DFT results

* BaGeSi (Pnma), temperature: 300: Boltzmann equation in r2SCAN mean lattice thermal conductivity in r2SCAN at 300 K 1.11 W/(m K), lattice thermal conductivity in its worst direction at 300 K by the Boltzmann equation in r2SCAN 1.02 W/(m K), ratio of the best direction's lattice thermal conductivity to the worst's at 300 K by the Boltzmann equation in r2SCAN 1.18, mean width of the phonons, as a share of their frequency, at 300 K by the Boltzmann equation in r2SCAN 2.43 %, share of the lattice thermal conductivity that is tunnelling between modes at 300 K by the Boltzmann equation in r2SCAN 9.98 %
* Pt7I8Br6 (Cmce): r2SCAN shear modulus 3 GPa, Young's modulus 8 GPa
* NOF (Pnma): r2SCAN+rVV10 bulk modulus 8 GPa
* ilmenite-type potassium metaantimonate: HSE06 formation energy -1.62 eV/atom
* DyMgB4 (Cmmm): r2SCAN resistivity at 300 K 10.3 μΩ cm
* LiCa2NiN2 (Pmmm), wavelength: 5000, thickness: 10: r2SCAN, for the best-conducting or the mean polarisation (remark: above a zero of ε1 at 1.73 eV that is too damped to count) energy of the lowest plasmon for the best-conducting or the mean polarisation 10.10 eV
* KAl2GeAs (P2_1/c): r2SCAN+rVV10 magnetic moment 0.00 μB/atom
* Sc2Cu3Zn8Al6 (R-3m): PBEsol volume 14.8 Å³/atom
* ThPt4Si(10-12) surface (P6/mmm): PBEsol surface energy 1.60 J/m2
* magnesium plumbide(3 1 0) surface (P4_2/mnm): r2SCAN (remark: perhaps lowered by a distortion) surface energy 0.34 J/m2
* neodymium pyrogermanate (Fd-3m): r2SCAN density 6.90 g/cm³, energy above competing phases 75 meV/atom [lab value: Nd2Ge2O7 (phase not stated): density 6.16 g/cm³]
* Co2OsGe4 (I4_1/a): r2SCAN volume 14.3 Å³/atom
* CaLa2Se4 (I-42d), (100) surface: r2SCAN surface energy 0.60 J/m2
* AuGe (Cmmm): a learned potential, harmonic, on a structure that the potential relaxed and DFT didn't lowest optical phonon at Γ (negative if imaginary) by a learned potential 16 cm⁻¹, highest phonon at Γ without the LO shift by a learned potential 302 cm⁻¹, lowest phonon among the waves that double the cell (negative if imaginary) by a learned potential 7 cm⁻¹, most imaginary phonon (negative, or 0 if there is none) by a learned potential 0 cm⁻¹, top of the phonon spectrum by a learned potential 302 cm⁻¹, mean phonon frequency by a learned potential 140 cm⁻¹
* OsV2S6 (P6_3/mcm): HSE06 calculated band gap 1.30 eV
* MnTiVO4 (P4122): r2SCAN+U calculated Kane energy of the transition across the least direct gap 0.01 eV, calculated height of the onset of absorption above the band gap 0.08 eV, birefringence at 589 nm 0.192, refractive index at 589 nm 1.53
* ordered SiSe1.2S0.8 (I-4): r2SCAN magnetic moment 0.00 μB/atom
* ordered Hf0.25Zr0.5Ti0.25O2 (P-1): HSE06 calculated least direct gap 4.43 eV
* PtSbAs (P2_13), temperature: 900, bands: hse06, carriers: holes, doping: 19: strained cells' stresses (r2SCAN) longitudinal modulus, as AMSET was given it 242 GPa
* LiAuGe2Cl6 (R-3): r2SCAN electronic permittivity by r2SCAN 2.78
* Fe5B6 (Cmmm): r2SCAN magnetic moment 0.83 μB/atom
* Lu2W3O12 (Pm): r2SCAN volume 23.2 Å³/atom
* BiSn4PTe4 (I4/m): HSE06 calculated band gap 0.00 eV
* terbium metaborate (Ibam): r2SCAN volume 9.8 Å³/atom [lab value: TbB3O6 (C2/c): volume 9.72 Å³/atom (293 K, diffraction)]